We ran PBE on rhombohedral Ga₅InN₆ (R3, rhombohedral) (-0.8% (112̄0) biaxial strain) and found that its volume is 12.3 Å³ per atom. We ran PBE on tetragonal GaInHgTe₄ (I4̄, tetragonal) (+1.5% (001) biaxial strain) and found that its volume is 36.4 Å³ per atom. We ran MACE-MPA-0 (machine-learned potential) on orthorhombic ordered K₀.₅Li₀.₅TaO₃ (Pmm2, orthorhombic) (-0.8% uniaxial deformation along [010]) and found that its volume is 12.9 Å³ per atom. We ran GFN1-xTB (tight binding) on 4H-SiC (P63mc) (-4.5% biaxial strain in the (0001) plane) and found that its volume is 10.5 Å³ per atom. Experiment gives unstrained SiC (R3m) a volume of 10.33 Å³/atom (diffraction). We ran SevenNet-l3i5 (machine-learned potential) on tetragonal Ti₂ZrPb₃O₉ (P4mm, tetragonal) (+1% (001) biaxial strain) (remark: doubtful: it relaxed to a cell whose proportions differ from the given one's by over 8%) and found that its volume is 14.3 Å³ per atom. We ran PET-OMat-S (machine-learned potential) on Sc2YGaN4 (Pmmm) and found that its volume is 12.0 Å³ per atom. We ran PBEsol on Ti2CN (C2/m) and found that its volume is 9.6 Å³ per atom. We ran PET-OMat-S (machine-learned potential) on monoclinic NiPt₃GeSi₃ (Pm, monoclinic) (+1% uniaxial deformation along [001]) and found that its volume is 15.0 Å³ per atom. When rhombohedral BiSbTe₃ (R3m, rhombohedral) is calculated with PBE+D3(BJ), the volume is 32.3 Å³ per atom. When monoclinic Ge₇SSe₃Te₃ (Cm, monoclinic) is calculated with PBEsol, the volume is 23.5 Å³ per atom. When rhombohedral Fe₃Mn₃O₈ (R3̄m, rhombohedral) is calculated with MACE-MPA-0 (machine-learned potential) (remark: not the ground state), the volume is 11.9 Å³ per atom. We ran rigid-ion Morse (force field) on Zr2TiSiO8 (Cmmm) (-2% uniaxial strain along [100]) and found that its volume is 11.0 Å³ per atom.